R-phase BiFeO3, (0001) biaxial strain, ε = +3.6% by DFT (PBEsol) → strain component in the direction normal to (0001) -2.646 %
HgMnTe2 in Pmmm by DFT (PBE) → net magnetization 0.00 μB/atom
anhydrite (CaSO4), (010) biaxial strain, ε = -4.5% by DFT (PBEsol) → E(ε) − E(0) 28.30 meV/atom, average in-plane stress (σxx + σyy)/2 (tensile > 0) -8.297 GPa
ordered ZnSe0.5Te0.5 in P3m1, (11-20) biaxial strain, ε = -1% by PET-MAD-S 1.6 (machine-learned potential) → E(ε) − E(0) 1.560 meV/atom, average in-plane stress (σxx + σyy)/2 (tensile > 0) -1.008 GPa
PNbS5 in Pm by PET-MAD-S 1.6 (machine-learned potential) (remark: doubtful: it relaxed to a cell whose proportions differ from the given one's by over 8%) → mean atomic volume 27.4 Å³/atom
BiSb3S6, 2D form by revPBE → E_vac − E_CBM 4.93 eV
Sr3HfTi2O9 in P4/mmm, 7.5 GPa by vdW-DF → me* 0.62 m_e
ordered Mg0.2Zn0.8O in P63mc by MACE-MPA-0 (machine-learned potential) → mean atomic volume 12.4 Å³/atom
Fe2O3 in R-3c, (0001) biaxial strain, ε = -3% by DFT (PBEsol) → mean atomic volume 8.3 Å³/atom; vs experimental value: unstrained Fe2O3 (C2/c): volume 10.07 Å³/atom (293 K, diffraction)
B1 BaS by HSE06 hybrid DFT → calculated direct gap Eg,dir 3.174 eV; vs experimental value: smallest direct gap 3.94 eV (NaCl structure, 2 K, at X)
PdS in P63/mmc by LAK → density of states within about 0.2 eV of the Fermi energy 0.548 states/eV per atom, mean carrier speed at the Fermi energy 3.352 10⁵ m/s
PtV2P2Br2 in C2/m, -2% strain applied along the [100] axis by SevenNet-l3i5 (machine-learned potential) → mean atomic volume 19.6 Å³/atom
CrFeAlSb in P21, +2% strain applied along the [001] axis by DFT (PBE) → net magnetization 0.99 μB/atom
rock-salt RbCl in Fm-3m by r²SCAN+D4 → mean atomic volume 35.8 Å³/atom; vs experimental value: volume 35.63 Å³/atom (diffraction)
Nb3MoRu5Co3 in Pmm2, +2% strain applied along the [001] axis by revTPSS → density of states within about 0.4 eV of the Fermi energy 1.022 states/eV per atom, E(ε) − E(0) 3.650 meV/atom, axial stress under uniaxial loading (tensile positive) 4.451 GPa
CuAu-ordered GaP0.5As0.5 in P-4m2, under uniaxial strain of +1% in the [001] direction, other dimensions fixed by GW (G₀W₀@PBE) → calculated direct gap Eg,dir 1.567 eV; vs experimental value: GaP0.5As0.5 (alloy, F-43m): smallest direct gap 2.04 eV (polycrystal, 1e+17 carriers per cm³, 300 K, electroreflectance)
Ru2Co4NiPt in P2/m, +3% equibiaxial strain in (010), other strain components zero by DFT (PBE) → density of states within about 0.2 eV of the Fermi energy 1.437 states/eV per atom, spin polarization near the Fermi level -31.03 %, largest single-site spin moment (m_max) 1.937 μB, average in-plane stress (σxx + σyy)/2 (tensile > 0) 12.05 GPa
ordered Ga0.2Al0.8Sb in Cm, (100) biaxial strain, ε = -2.4% by DFT-LDA → me* 0.15 m_e
Ba2HfPbO6 in P4/mmm, +3% uniaxial strain along [100] by DFT (PBE) → lattice parameter c 8.473 Å, ρ_calc 7.934 g cm⁻³, mean nearest-neighbour distance 2.291 Å, shortest Hf–neighbor distance in the first coordination shell 2.058 Å, longest Hf–neighbour distance in the first coordination sphere 2.200 Å, strain averaged over the two transverse directions -0.625 %
ordered Sc0.8Al0.1In0.1N in P4/m by DFT (PBEsol) → cell parameter a 7.049 Å, lattice parameter c 4.468 Å, ρ_calc 4.799 g cm⁻³, mean nearest-neighbour distance 2.175 Å, shortest Sc–neighbor distance in the first coordination shell 2.154 Å, longest Sc–neighbour distance in the first coordination sphere 2.304 Å
MnTe in R-3m by DFT (PBE) → highest zone-center phonon frequency of the computed cell 154.4 cm-1, largest single-site spin moment (m_max) 4.096 μB; vs experimental value: MnTe (NiAs type, P63/mmc): ordered moment 5 μB (for Mn)
LaFe3B4O12 in R32, (0001) biaxial strain, ε = +0.75% by PET-OMat-S (machine-learned potential) (remark: not the ground state) → mean atomic volume 10.6 Å³/atom; vs experimental value: unstrained LaFe3B4O12 (R32): volume 10.09 Å³/atom (diffraction)
Ca2ZrTiO6 in P4/mmm by SevenNet-l3i5 (machine-learned potential) (remark: without LO-TO splitting) → ω_max(Γ) 797 cm-1
ordered Cd0.5Hg0.5S0.5Se0.5 in Pmm2 by HSE06 hybrid DFT → calculated direct gap Eg,dir 0.853 eV